{"compound": "Cr2WHfN4", "space_group": "P3m1", "system": "-3% biaxial strain in the (0001) plane", "method": "DFT-PBE", "remark": "doubtful", "N(E) within ~0.4 eV of EF [states/eV per atom]": 0.471}
{"compound": "cubic LiH (lithium hydride)", "space_group": "No. 225", "system": "-1% strain applied along the [111] axis", "experimental value": "unstrained LiH (Fm-3m): volume 8.45 Å³/atom (diffraction)", "method": "DFT-PBE", "volume [Å³ per atom]": 8}
{"compound": "PtNiTe2", "space_group": "R3m", "system": "+1% biaxial strain in the (0001) plane, other dimensions held", "method": "DFT-PBE", "N(E) within ~0.2 eV of EF [states/eV per atom]": 0.531, "mean Fermi velocity ⟨vF⟩ [10⁵ m/s]": 6.738}
{"compound": "Y3AlP4", "space_group": "Pm-3m", "method": "DFT-PBEsol", "lowest optical phonon frequency at Γ (imaginary shown as negative) [cm^-1]": -132.4}